Q: What does HSE give for the (110) surface of monoclinic ZrO2 in P21/c (3.6 Å film)?
A: The theoretical smallest direct gap is 5.417 eV.
Experiment gives bulk ZrO2 (monoclinic, P21/c) a smallest direct gap of 5.3 eV (electron energy loss spectroscopy).

Task: estimate the HSE result for tetragonal Ti$_3$RhZn$_2$ in P4mm, no. 99 (remark: doubtful: it includes the strain energy of another functional's geometry).
Answer: formation energy -0.44 eV per atom

Task: estimate the r²SCAN result for Cu substituting for Ru (site 4 of 10) in MoRu5Co in P3m1 (3.33% Cu) (remark: doubtful).
Answer: net spin moment of the cell 8.778 μB

Q: What does GGA-PBEsol give for cubic Sc$_3$VIr$_{12}$ in Im-3m, no. 229?
A: The density of states within about 0.4 eV of the Fermi level is 0.871 states/eV per atom and the energy of mixing from VIr3 and ScIr3 in the Pm-3m structure is -8.138 meV/atom.

Q: What does PET-OMAD-S (machine-learned potential) give for Ca substituting for Mg in MgSnPAs in I212121 (1 in 10)?
A: The substitution energy is -0.43 eV.

Task: estimate the GGA-PBEsol result for the (100) surface of In8Al in I4/mmm (20.3 Å film).
Answer: surface energy 0.52 J/m²

Q: What does rVV10 give for Ca2In2S5 in P-3m1?
A: The bulk modulus is 42 GPa.

Q: What does HSE give for tetragonal BeZnSn$_2$As$_4$(1 0 0) in I-42m, no. 121 (11.5-Å-thick slab)?
A: The ionization potential is 4.59 eV.

Q: What does PET-MAD-S 1.6 (machine-learned potential) give for GeC2Sn3Si2 in P1?
A: The formation energy is 0.44 eV per atom.

Q: What does r²SCAN give for Mg4NiPtS8 in C2/m?
A: The theoretical band gap is 0.00 eV.

Task: estimate the r²SCAN result for orthorhombic Cs$_3$H$_2$F(0 0 1) in Immm, no. 71 (19.6-Å-thick slab).
Answer: theoretical band gap 2.70 eV

Q: What does LDA give for a neutral Pb-on-Se antisite (site 3 of 3) in Pb5SSe3Te in Cm (30-atom cell, from the pure elements) (remark: doubtful: it includes the strain energy of another functional's geometry)?
A: The formation energy is 2.55 eV.